First-principles data

When unstrained Cr2O3 (R-3c) is measured, the band gap is 3.3 eV (crystalline). DFT-PBEsol gives Cr2O3 in R-3c (-2% biaxial strain in the (10-10) plane) a computed energy gap of 1.3 eV.
In the lab, Sr2TiO4 (I4/mmm) shows a band gap of 3.52 eV (powder, 295 K, diffuse reflectance). DFT-HSE06 gives Ruddlesden-Popper distrontium titanate a computed energy gap of 3.4 eV.
HSE06@PBE predicts that Si5P6O25 in R-3 has a computed energy gap of 7.6 eV.
DFT-PBE gives cubic caesium lead bromide a computed energy gap of 1.4 eV.
Experiment gives Ba0.5Sr0.5TiO3 (alloy, Pm-3m) an optical gap of 3.96 eV (film). DFT (LDA) predicts that BaSrTi2O6 in Fm-3m (-2.4% biaxial strain in the (110) plane) has a computed energy gap of 1.7 eV.
TPSS predicts that ZrWTa4C6 in P3m1 has a computed energy gap of 0.0 eV.
HSE06@PBE predicts that Ta3NaO8 in Pmmn has a computed energy gap of 5.1 eV.
In the lab, C (Fd-3m) shows a band gap of 5.5 eV (diamond, bulk). LDA+SOC predicts that diamond (carbon) has a computed energy gap of 4.1 eV.
GW (G0W0 from PBE) predicts that LiSbSe2 in Cm (+3% (001) biaxial strain) (remark: doubtful: the step to a band edge, which was taken from another method's bands, may not hold here) has a computed energy gap of 0.3 eV.
DFT-HSE06 gives TiSc2PbO6 in R32 a computed energy gap of 2.5 eV.
DFT-PBEsol predicts that CuGaW2O8 in C2/c (on the lattice of CuInW2O8) has a computed energy gap of 0.8 eV.
DFT-PBE gives AlIn2N3 in P-3m1 a computed energy gap of 0.9 eV.